Q: What does HSE06 hybrid DFT give for rhombohedral In3GaN4 [R-3m] (at 5 GPa)?
A: The change in volume is -2.264 %.

Task: estimate the HSE06 hybrid DFT result for monoclinic Au4Ag2In3 [C2/m].
Answer: calculated band gap 0.00 eV

Q: What does WC give for rhombohedral SiP [R-3m]?
A: The calculated smallest direct gap is 1.900 eV.
In the lab, SiP (Cmc21) shows a band gap of 1.71 eV.

Q: What does r²SCANh give for monoclinic Ca4HfPtO8 [P2/m] (-4.5% biaxial strain in the (010) plane)?
A: The onset of strong absorption (10 per μm) is 4.072 eV, the reflectance at 589 nm is 13.67 %, the refractive index at 589 nm is 2.173, the extinction coefficient at 589 nm is 0.002, the refractive index at 193 nm is 2.016 and the extinction coefficient at 193 nm is 0.893.

Task: estimate the SevenNet-0 (machine-learned potential) result for tetragonal CaCuOS [P4/nmm] (remark: without LO-TO splitting).
Answer: top optical phonon 476 cm-1

Task: estimate the DFT (PBEsol) result for monoclinic Cu3AgZn2Si2Te8 [C2].
Answer: calculated band gap 0.16 eV

Task: estimate the WC result for tetragonal Mn2CoInN [P4/mmm] (+2% biaxial strain in the (001) plane).
Answer: density of states within about 0.2 eV of the Fermi level 1.005 states/eV per atom, spin polarisation near the Fermi level -10.65 % and largest spin moment on one atom 1.602 μB

Task: estimate the SevenNet-l3i5 (machine-learned potential) result for hexagonal BaHfAs2 [P63/mmc].
Answer: shear modulus (Hill average) 30.16 GPa, Young's modulus (Hill average) 79.06 GPa, elastic constant C11 100.5 GPa, elastic constant C12 44.81 GPa, elastic constant C13 57.01 GPa and elastic constant C33 110.3 GPa

Task: estimate the DFT (PBEsol) result for orthorhombic Sc3HfCo4 [Pmmm] (spins alternating (010) planes).
Answer: energy relative to the ferromagnetic start 8.74 meV per Co atom

Task: estimate the r2SCAN meta-GGA result for rhombohedral MgAl2GeO6 [R-3].
Answer: energy of formation -2.82 eV/atom

Task: estimate the SevenNet-l3i5 (machine-learned potential) result for Sc3SnN2 [P63/mmc].
Answer: shear modulus (Hill average) 57.43 GPa, Young's modulus (Hill average) 150.3 GPa, elastic constant C11 224.0 GPa, elastic constant C12 106.0 GPa, elastic constant C13 79.49 GPa and elastic constant C33 203.9 GPa

Task: estimate the MACE-MPA-0 (machine-learned potential) result for orthorhombic Mg2HgSSe2 [Cmc21].
Answer: bulk modulus 46 GPa

Q: What does DD-PBE0 give for triclinic C14H14Cl2ZnN2O [P-1] (on the lattice of C14H14Cl2HgN2O)?
A: The calculated band gap is 4.13 eV.

Q: What does TPSS give for trigonal NiPtF6 [P312]?
A: The net moment is 0.25 μB/atom.
As measured, NiPtF6 (LiSbF6 type, R-3) has a saturation moment per atom of 0.136 μB (4.2 K, magnetization vs 1/H).

Q: What does vdW-DF2 give for monoclinic Hf3VN [C2/m]?
A: The density of states within about 0.2 eV of the Fermi level is 0.787 states/eV per atom.

Task: estimate the r2SCAN meta-GGA result for tetragonal Sc4NbGa3 [I4/mmm].
Answer: reflectance at 589 nm 56.77 %, refractive index at 589 nm 3.248, extinction coefficient at 589 nm 3.466, refractive index at 193 nm 1.185 and extinction coefficient at 193 nm 2.277

Q: What does DFT (PBEsol) give for trigonal Cr2Se3 [P-31c] (+3% biaxial strain in the (0001) plane)?
A: The net moment is 1.20 μB/atom.

Task: estimate the PET-OMAD-S (machine-learned potential) result for orthorhombic InAlPSb [Pmmm] (remark: without LO-TO splitting).
Answer: top optical phonon 189 cm-1

Task: estimate the DFT (PBEsol) result for CaCdOS [P63mc] (on the lattice of CaZnOS).
Answer: bulk modulus 118 GPa

Q: What does DFT (PBEsol) give for rhombohedral KTiTe2 [R3m] (on the lattice of KZrTe2)?
A: The net moment is 0.24 μB/atom.

Q: What does HSE06 hybrid DFT give for rhombohedral ZnAl2SnO6 [R3] (R3 order with 46% unlike pairs)?
A: The calculated band gap is 4.86 eV.

Q: What does DFT (PBEsol) give for Sr8Ir4Fe3Co [R3m] (on the lattice of Sr8Ir4CoPt3)?
A: The density of states within about 0.4 eV of the Fermi level is 0.907 states/eV per atom, the spin polarisation near the Fermi level is -41.06 % and the largest spin moment on one atom is 2.369 μB.

Q: What does r²SCAN+D3(BJ) give for rhombohedral CdIrF6 [R-3]?
A: The volume is 13.6 Å³/atom.

Q: What does OFR2 give for tetragonal RhPdNi2Ge2 [P4mm] (+0.75% uniaxial strain along [100])?
A: The calculated band gap is 0.00 eV.